First-principles data

In the lab, BN (hexagonal (h-BN), P63/mmc) shows a smallest direct gap of 6.4 eV (film, 300 K, photocurrent spectroscopy). With DFT-PBEsol, we obtain for w-BN (P6₃mc) a theoretical smallest direct gap of 8.226 eV.

With r2SCAN0, we obtain for Cu3TaAs2I2 (Cmm2) (at 1.5 GPa) a theoretical smallest direct gap of 2.297 eV.

When Al0.5In0.5N (alloy, wurtzite, P63mc) is measured, the optical gap is 2.56 eV (film, sputtered on sapphire, degenerate n-type 10^20-10^21 cm-3, Burstein-Moss shifted). Calculations on InAlN2 (P3m1) (-1.5% biaxial strain in the (0001) plane) with GW (G0W0@PBE) yield a theoretical smallest direct gap of 1.963 eV.

As measured, SnO2 (P42/mnm) has a band gap of 3.6 eV (n-type). With HSE06@PBE, we obtain for SnO₂ (P6₂22) a theoretical smallest direct gap of 3.759 eV.

Experiment gives SiC (cubic, F-43m) at ambient pressure a smallest direct gap of 6.0 eV (300 K). With GW (G0W0@PBE), we obtain for 4H-SiC (P63mc) (at 5 GPa) a theoretical smallest direct gap of 4.297 eV.

In experiments on GeBi4Te7 (P-3m1), the band gap is 0.21 eV (powder, temperature dependence of resistivity in the intrinsic region). Calculations on GeBi₄Te₇ (P-3m1) with HSE06@PBE yield a theoretical smallest direct gap of 0.643 eV.

Calculations on GeSiO₄ (P-3m1) with PBE0@PBE yield a theoretical smallest direct gap of 6.402 eV.

With DFT (r2SCAN), we obtain for BaPbSn2S4 (C2/m) (+1.5% biaxial strain in the (010) plane, other dimensions held) a theoretical smallest direct gap of 1.248 eV.

Calculations on GaAl₂PAs₂ (P3m1) (ε_biax = +2.25% in the (0001) plane, all other strains zero) with rSCAN yield a theoretical smallest direct gap of 1.294 eV.

With r2SCANh, we obtain for Pb₂HfTiO₆ (P4mm) ((100)-plane biaxial strain: -0.75%) a theoretical smallest direct gap of 3.970 eV.

Experiment gives KBr (rock salt, Fm-3m) a band gap of 7.4 eV (mostly low-temperature values). Calculations on B2 KBr with GW (G0W0@PBE) yield a theoretical smallest direct gap of 6.815 eV.

With PBE0@PBE, we obtain for Na₂TaNbO₆ (R3) ((0001)-plane biaxial strain: -1.5%) a theoretical smallest direct gap of 7.009 eV.

In the lab, SrSe (NaCl type, Fm-3m) at ambient pressure shows a smallest direct gap of 4.47 eV (single crystal, 2 K, direct gap at X point). Calculations on rock-salt SrSe (at 4 gigapascals) with PBEsol+SOC yield a theoretical smallest direct gap of 2.411 eV.

Calculations on Ga₅Al₃N₈ (Cm) with DFT (LDA) yield a theoretical smallest direct gap of 2.532 eV.

Calculations on a sheet of HfSe₂ with hybrid DFT (HSE06) yield a theoretical smallest direct gap of 2.242 eV.

In experiments on Ba2BiNbO6 (double perovskite, R-3), the smallest direct gap is 3.24 eV (film, UV-vis transmission and reflection). Calculations on Ba₂BiNbO₆ (Amm2) with DFT-PBEsol yield a theoretical smallest direct gap of 0.940 eV.

Calculations on InGaS₂ (P6₃mc) with GW (G0W0@PBE) yield a theoretical smallest direct gap of 1.910 eV.

Calculations on TiGe₂O₆ (C222) (at the lattice parameters of SnGe₂O₆) with DFT-PBE yield a theoretical smallest direct gap of 4.112 eV.

When unstrained BaZrO3 (cubic perovskite, Pm-3m) is measured, the smallest direct gap is 4.86 eV (UV-visible transmittance). Calculations on BaZrO₃ (Pm-3m) (at the lattice parameters of BaMoO₃) with hybrid DFT (HSE06) yield a theoretical smallest direct gap of 5.089 eV.

Calculations on a sheet of WMoO6 (+2% biaxial strain in its plane) with DFT-PBE (remark: doubtful: the gap is so narrow that the bands may be crossed or inverted) yield a theoretical smallest direct gap of 0.805 eV.

With PBEsol+D3, we obtain for CdSnF₆ (R-3) a theoretical smallest direct gap of 3.752 eV.

With HSEsol, we obtain for CuInNF (P3m1) (remark: doubtful: the step to a band edge, which was taken from another method's bands, may not hold here) a theoretical smallest direct gap of 1.263 eV.

With DFT-PBEsol, we obtain for Ba₂ZrTiO₆ (P4/mmm) ((100)-plane biaxial strain: +2%) a theoretical smallest direct gap of 2.171 eV.

With hybrid DFT (HSE06), we obtain for InGaAlN3 (P3m1) a theoretical smallest direct gap of 1.815 eV.

Calculations on Zn3S2Se (C222) (+2.4% uniaxial strain along [010], other dimensions held) with HSE06@PBE yield a theoretical smallest direct gap of 1.784 eV.

As measured, CdTe (P63mc) has a band gap of 1.47 eV (film, UV-Vis absorption). With DFT-PBEsol, we obtain for hexagonal CdTe (P6₃mc) (uniaxial strain ε = +0.5% along [1-100]) a theoretical smallest direct gap of 0.701 eV.

Calculations on realgar (AsS) (P2₁/c) (+5.4% shear deformation between [010] and [001]) with PBE0@PBE yield a theoretical smallest direct gap of 3.204 eV.

When BaSrTi2O6 (alloy, Pm-3m) is measured, the smallest direct gap is 3.96 eV (film, optical transmittance). Calculations on BaSrTi2O6 (Amm2) (+3% biaxial strain in the (001) plane, other dimensions held) with hybrid DFT (HSE06) yield a theoretical smallest direct gap of 3.816 eV.

In experiments on LiGaS2 (Pna21), the optical gap is 4.02 eV (at 80 K, from a Tauc plot of absorption, on a single crystal). Calculations on LiGaS2 (P-3m1) (-3% biaxial strain in the (0001) plane) with GLLB-SC yield a theoretical smallest direct gap of 3.111 eV.

With HSE06@PBE, we obtain for W₂Mo₂S₃Te₅ (Pm) a theoretical smallest direct gap of 1.338 eV.

Calculations on BaSrOSe (P4/mmm) (at 4 gigapascals) with MS2 yield a theoretical smallest direct gap of 1.877 eV.

Calculations on SiGe (Ama2) (uniaxial strain ε = +1.6% along [100]) with GW (G0W0@PBEsol) yield a theoretical smallest direct gap of 0.777 eV.